DFT results

We ran r²SCAN on C16 Zr2Rh and found that its lattice constant a is 6.493 Å, its lattice constant c is 5.652 Å, its density is 7.955 g/cm³, its mean distance to the nearest neighbour is 2.802 Å and its shortest distance between two atoms is 2.802 Å. Experiment gives it a = 6.494, c = 5.606 Å (CuAl2 type).
We ran PET-MAD-S 1.6 (machine-learned potential) on the TaNbN (1 0 0) surface (space group P4/nmm) (7.8-Å-thick slab) and found that its surface energy is 2.86 J/m2.
When a slab cut parallel to the (100) plane of Pd2Ni3 (≈7-Å-thick layer, film plane {211} in the underlying cubic frame, outermost Pd exchanged for Au) is calculated with PW91, the net moment is 0.45 μB/atom.
When a neutral vacant oxygen site in orthorhombic Li2NiO2 (45-atom host supercell) is calculated with GGA-PBEsol, the theoretical widest gap near the Fermi level is 0.498 eV and the theoretical gap between filled and empty levels is 0.498 eV.
When Al6P5N (space group P31m) is calculated with r²SCAN, the theoretical widest gap near the Fermi level is 1.896 eV and the theoretical gap between filled and empty levels is 1.896 eV.
When the diamond-cubic Ge (1 1 1) surface (13.3 Å slab, dangling bonds saturated with H) is calculated with HSEsol, the theoretical band gap is 0.85 eV.
When a slab cut parallel to the (001) plane of TiAl2 (~12 Å thick, outermost Al replaced by Ge) is calculated with GGA-PBE, the density of states within about 0.2 eV of the Fermi level is 0.500 states/eV per atom.
We ran PBEsol+D3 on substitutional lead on the gallium site (site 2 of 2) in ordered In0.5Ga0.5Se (space group P3m1) (on 1 of 8 sublattice sites) (remark: doubtful: it includes the strain energy of another functional's geometry) and found that its substitution energy is 1.34 eV.
We ran r²SCAN on the (001) surface of rock-salt MgS (space group Fm-3m) (15.5 Å film) and found that its ionization energy is 5.72 eV.
We ran GGA-PBEsol on a neutral vacant titanium site (site 1 of 2) in ordered Ba0.5Sr0.5TiO3 (space group P4mm) (30-atom supercell, referenced to the pure elements) and found that its defect formation energy is 14.89 eV.
We ran MACE-MPA-0+D3(BJ) (machine-learned potential) on Sn4S3Se5 (space group Cm) and found that its energy of formation is -0.45 eV/atom.
We ran GGA-PBEsol on a neutral fluorine interstitial in PbSiGe2 (space group P-4m2) (32-atom host supercell) and found that its largest shift of a host atom is 1.624 Å.
When Cs4Au7Sn2 (space group R-3m) is calculated with PET-OMat-S (machine-learned potential), the volume is 33.1 Å³/atom. Experiment gives Cs4Au7Sn2 (R-3m) a volume of 30.41 Å³/atom (diffraction).
When the TeSe (1 0 0) surface (space group C2) (11.1-Å-thick slab) is calculated with GGA-PBE, the surface energy is 0.48 J/m2.
We ran r²SCAN on a neutral bismuth-on-indium antisite defect in BiInO3 (space group R32) (30-atom supercell, referenced to the pure elements) (remark: doubtful: it includes the strain energy of another functional's geometry) and found that its defect formation energy is 1.24 eV.
We ran GGA-PBEsol on substitutional nitrogen on the carbon site in Sn2CGe (space group Pmn2_1) (on 1 of 8 sublattice sites) and found that its substitution energy is -0.83 eV.
We ran LAK on the zinc-blende Si0.5Sn0.5 (1 1 0) surface (10.6 Å slab, dangling bonds saturated with H) and found that its theoretical band gap is 1.62 eV.
When Co (space group Fm-3m) is calculated with AM05, the density of states within about 0.4 eV of the Fermi level is 1.078 states/eV per atom, the spin polarisation near the Fermi level is -65.30 % and the largest spin moment on one atom is 1.688 μB. In experiments on Co (cubic close-packed (fcc), nanocrystalline, Fm-3m), the ordered moment is 1.8 μB (film, 21.6 nm, for Co, 300 K, SQUID magnetometry).
When Fe substituting for Mo (site 1 of 2) in Mo2V2SeTe7 (space group P3m1) (16.7% Fe) is calculated with rVV10, the density of states within about 0.4 eV of the Fermi level is 0.456 states/eV per atom, the spin polarisation near the Fermi level is 0.70 %, the net spin moment of the cell is 6.963 μB and the largest spin moment on one atom is 1.458 μB.
We ran GGA-PBE on Rb2SnBr2I4 (space group Imm2) and found that its volume is 43.8 Å³/atom.
We ran HSE06+D3(BJ) on the Al2NP (11-20) surface (space group R3m) (5.2-Å-thick slab) and found that its theoretical smallest direct gap is 1.652 eV.
When AuAlC2N4 (space group C2/m) is calculated with PET-OMat-S (machine-learned potential), the shear modulus (Hill average) is 46.07 GPa, the Young's modulus (Hill average) is 117.6 GPa, the Poisson's ratio (Hill average) is 0.277, the longitudinal speed of sound in a polycrystal is 5.385 km/s, the transverse speed of sound in a polycrystal is 2.992 km/s and the elastic Debye temperature is 430.2 K.
We ran DFT-LDA on the ordered Sc0.5Ga0.5N (11-20) surface (space group R-3m) (7.7-Å-thick slab) and found that its ionization energy is 4.21 eV.
We ran r²SCAN on the ordered Sn0.5Ge0.5Te (0 1 0) surface (space group Cm) (8.6-Å-thick slab) (remark: doubtful: it includes the strain energy of another functional's geometry) and found that its surface energy is 0.20 J/m2.